1. GaSbBP3 (space group P3m1): PBE+D3 volume per atom 20 Å³/atom
2. IrAgCu2 (space group P3m1): DFT (PBEsol) (remark: doubtful) c-axis ρ_e-ph at room temperature 13.64 μΩ-cm
3. cubic Rb2S, (110)-plane biaxial strain: +1.2%: hybrid DFT (HSE06) calculated band gap E_g 3.0 eV
4. TaCo2Al (space group P4/mmm): DFT (PBEsol) D_calc 10.85 g cm⁻³, nearest-neighbor distance averaged over all atoms 2.499 angstrom, cell parameter a 2.774 angstrom, c lattice constant 6.481 angstrom, avg. NN distance at the Co site (14 neighbors) 2.711 angstrom
5. perovskite KMgF3 (space group Pm-3m), at 3 GPa: DFT (r2SCAN) calculated smallest valence-to-conduction band gap at the same k-point 8.881 eV
6. WC-type NbN, uniaxially strained by +1% along [11-20]: DFT (LDA) D(E) averaged from about 0.2 eV below to about 0.2 eV above E_F 0.125 states/eV per atom, Drude plasma energy ħω_p averaged over directions 1.787 eV, direction-averaged ρλ 51.88 10⁻¹⁶ Ω m², E_strain 1.734 meV per atom, uniaxial stress (tension positive) 5.356 GPa [measured: NbN (Fm-3m): plasma energy 7.17 eV (film, 295 K, Drude-Lorentz fit to published optical spectra)]
7. Ta3AlC (space group Pm-3m): DFT (PBEsol) formation energy -0.1 eV per atom
8. TiCu (space group P4/mmm), cell parameters taken from MoCu: vdW-DF-cx D(E) averaged from about 0.2 eV below to about 0.2 eV above E_F 0.909 states/eV per atom, mean Fermi velocity ⟨v_F⟩ 4.322 10⁵ m/s, largest single-site spin moment (m_max) 0.000 μ_B
9. zinc-blende ZnSe, (001)-plane biaxial strain: +1.6%: DFT (PBEsol) volume per atom 23 Å³/atom [measured: unstrained ZnSe (F-43m): volume 22.55 Å³/atom (diffraction)]
10. Mg2PI (space group R-3m): PET-OMAD-S (machine-learned potential) formation energy -0.8 eV per atom
11. B2 YZn (space group Pm-3m): DFT (PBE) volume per atom 23 Å³/atom [measured: volume 22.56 Å³/atom (diffraction)]
12. rock-salt PbSe (space group Fm-3m), -1.5% biaxial strain in the (111) plane: DFT (PBE) E_strain 3.066 meV per atom, average in-plane normal stress (+ tensile, − compressive) -1.097 GPa
13. cubic BaF2 (space group Fm-3m): GW (G0W0@PBEsol) calculated band gap E_g 9.8 eV [measured: band gap 11.0 eV (cubic fluorite)]
14. GePdSi (space group P4/nmm): optB88-vdW D(E) averaged from about 0.2 eV below to about 0.2 eV above E_F 0.464 states/eV per atom
15. CaGe (space group Cmcm): PW91 D(E) averaged from about 0.2 eV below to about 0.2 eV above E_F 0.424 states/eV per atom
16. BeZnS2 (space group P-4m2), +0.5% uniaxial strain along [100]: DFT (r2SCAN) harmonic mean of the directional hole effective masses 0.462 m_0, E_strain 0.149 meV per atom, uniaxial stress (tension positive) 0.634 GPa